According to PET-OMat-S (machine-learned potential), magnesium acetylide (MgC₂) (space group #136) (+1% biaxial strain parallel to (001)) has an average volume per atom of 13.1 Å³ per atom. At the DFT-HSE06 level, Cu₃BiS₄ (space group #215) shows an average volume per atom of 20.4 Å³ per atom. According to SevenNet-l3i5+D3(BJ) (machine-learned potential), NaAcSbH (space group P-6m2) (-1% uniaxial strain along [0001]) has an average volume per atom of 22.4 Å³ per atom. According to DFT-PBEsol, Rb₂TaF₄ (space group #69) has an average volume per atom of 18.6 Å³ per atom. At the SevenNet-0 (machine-learned potential) level, IrRhPt₁₀ (space group #139) (at p = 4.5 GPa) shows an average volume per atom of 15.2 Å³ per atom. At the DFT-HSE06 level, CaScSeS (space group R3m) shows an average volume per atom of 21.2 Å³ per atom. According to r²SCAN+D3(BJ)-ATM, WAl (space group #141) (remark: doubtful) has an average volume per atom of 14.9 Å³ per atom. At the HSE06+D3(BJ) level, tin sesquioxide (Sn₂O₃) (space group #12) shows an average volume per atom of 15.1 Å³ per atom. According to DFT-HSE06, Al₄GeHfO₁₀ (space group #38) (at p = 10 GPa) has an average volume per atom of 10.0 Å³ per atom. At the DFT (LDA) level, rock-salt magnesium oxide shows an average volume per atom of 9.0 Å³ per atom. When it is measured, the volume is 9.35 Å³/atom (300 K, diffraction). At the DFT-r2SCAN level, YAgSeS (space group #156) shows an average volume per atom of 24.8 Å³ per atom. According to DFT-r2SCAN, Ta₂Mo (space group #164) has an average volume per atom of 17.1 Å³ per atom. According to DFT-r2SCAN, NbPt (space group #38) (uniaxial strain ∥ [001]: +1%) has an average volume per atom of 16.7 Å³ per atom. At the DFT-r2SCAN level, GaAl₄As₃N₂ (space group #160) shows an average volume per atom of 17.6 Å³ per atom. According to DFT-PBEsol, Sc₂InAlN₄ (space group #99) (+1.5% biaxial strain parallel to (001)) has an average volume per atom of 11.1 Å³ per atom. At the DFT-HSE06 level, Sc₂Pt₃Zn (space group #164) shows an average volume per atom of 16.6 Å³ per atom. At the DFT-r2SCAN level, Ti₂CN (space group #194) shows an average volume per atom of 10.0 Å³ per atom. At the r²SCAN+rVV10 level, WRu4Al3 (space group I4/mmm) shows an average volume per atom of 13.6 Å³ per atom. At the DFT-PBEsol level, wurtzite boron phosphide (space group #186) (uniaxial strain ∥ [11-20]: +2%) shows an average volume per atom of 11.7 Å³ per atom. In the lab, unstrained BP (F-43m) shows a volume of 11.77 Å³/atom (diffraction). According to PET-MAD-S 1.6 (machine-learned potential), Sc₄As₃S (space group #65) (+1% biaxial strain parallel to (001)) has an average volume per atom of 20.1 Å³ per atom. According to mBEEF, NbIr3 (space group P63/mmc) has an average volume per atom of 14.3 Å³ per atom. In experiments on NbIr3 (Pm-3m), the volume is 14.72 Å³/atom (diffraction). At the DFT-PBEsol level, HgBe₃S₃Te (space group #160) shows an average volume per atom of 18.5 Å³ per atom. According to HISS, Na₂CuBi (space group #63) has an average volume per atom of 26.3 Å³ per atom. According to DFT-HSE06, NbRh₂Zn (space group #139) has an average volume per atom of 14.5 Å³ per atom.